DFT results

Within PBEsol, scheelite SrWO4 [I41/a] (+3% uniaxial strain along [110]) is found to have a volume of 14.6 Å³ per atom. In<sub>4</sub>Al<sub>2</sub>P<sub>3</sub>As<sub>3</sub> [P3m1, no. 156] was studied in PET-MAD-S 1.6 (machine-learned potential), where its volume equals 25.2 Å³ per atom. Within Stillinger-Weber (force field), Cd<sub>5</sub>S<sub>4</sub>Se [R3m, no. 160] (-1% (0001) biaxial strain) is found to have a volume of 25.0 Å³ per atom. Within HSE06, Ga<sub>5</sub>NPAs<sub>3</sub> [Cm, no. 8] (under an applied pressure of 4 GPa) is found to have a volume of 18.8 Å³ per atom. Co<sub>4</sub>PtPd<sub>2</sub>Ni<sub>3</sub> [P4mm, no. 99] (under an applied pressure of 10 GPa) was studied in PBEsol, where its volume equals 11.4 Å³ per atom. Be3Zn3SeTe5 [P3m1] was studied in PBEsol, where its volume equals 24.1 Å³ per atom. Within PET-OMat-S (machine-learned potential), Fe<sub>3</sub>Co<sub>4</sub>Pd [Pm, no. 6] (-1.5% (001) biaxial strain) is found to have a volume of 11.9 Å³ per atom. Within r2SCAN, Sr<sub>3</sub>Ag<sub>2</sub>Zn<sub>2</sub>Sb<sub>4</sub> [P-3m1, no. 164] is found to have a volume of 28.2 Å³ per atom. Cd<sub>2</sub>Zn<sub>4</sub>S<sub>2</sub>TeSe<sub>3</sub> [Cm, no. 8] was studied in r2SCAN, where its volume equals 24.5 Å³ per atom. Within PBEsol, ZrPd<sub>6</sub>Ga [Amm2, no. 38] (+0.5% (001) biaxial strain) is found to have a volume of 15.1 Å³ per atom. Within SevenNet-l3i5 (machine-learned potential), AuAsSe<sub>4</sub> [C2/c, no. 15] (remark: doubtful: it relaxed to a cell whose proportions differ from the given one's by over 8%) is found to have a volume of 27.6 Å³ per atom. Within HSE06, MgZnHg2Te4 [I-42m] is found to have a volume of 33.3 Å³ per atom. AsCl3 [R-3] was studied in HSE06+D3, where its volume equals 34.4 Å³ per atom. Measurements on CoAsS (Pca21) find a volume of 14.51 Å³/atom (diffraction). Within PET-OMat-S (machine-learned potential), CoAsS [Pmn2<sub>1</sub>, no. 31] (relaxed from the Pmn2_1 phase) is found to have a volume of 15.0 Å³ per atom. Within LDA, PbSn<sub>2</sub>Mg<sub>2</sub>Te<sub>5</sub> [I4mm, no. 107] (+3% uniaxial deformation along [110]) is found to have a volume of 30.1 Å³ per atom. Within PET-OMAD-S (machine-learned potential), Si5S6 [C2/m] (+1.6% uniaxial strain along [100]) is found to have a volume of 17.0 Å³ per atom. BaMg2Ag3 [P4/mmm] was studied in PBEsol, where its volume equals 21.6 Å³ per atom. Within SevenNet-l3i5 (machine-learned potential), Ba<sub>2</sub>BiVN<sub>4</sub> [P4mm, no. 99] is found to have a volume of 18.2 Å³ per atom. Within CHGNet 0.3.0 (machine-learned potential), In<sub>3</sub>AlSbP<sub>2</sub>As [Ima2, no. 46] (-2% (001) biaxial strain) is found to have a volume of 27.2 Å³ per atom. Within PET-MAD-S 1.6 (machine-learned potential), Ba<sub>2</sub>Ca<sub>2</sub>Au<sub>4</sub>BiSb<sub>3</sub> [Cm, no. 8] is found to have a volume of 28.7 Å³ per atom. Within PBEsol, Rh<sub>6</sub>PdCu [C2/m, no. 12] (-0.75% (001) biaxial strain) is found to have a volume of 13.3 Å³ per atom. As measured, C8H4Cl2N2 (C2/c) at ambient pressure has a volume of 12.25 Å³/atom (120 K, diffraction). C<sub>8</sub>H<sub>4</sub>Cl<sub>2</sub>N<sub>2</sub> [C2/c, no. 15] (under an applied pressure of 1 GPa) was studied in MACE-MPA-0+D3(BJ) (machine-learned potential) (remark: doubtful: it relaxed to a cell whose proportions differ from the given one's by over 8%), where its volume equals 12.2 Å³ per atom. Ta<sub>3</sub>Cr<sub>2</sub>Rh [P4/mmm, no. 123] was studied in SevenNet-l3i5 (machine-learned potential), where its volume equals 15.3 Å³ per atom. Within r²SCAN+rVV10, LaScPtFeZn<sub>4</sub> [Amm2, no. 38] is found to have a volume of 18.0 Å³ per atom.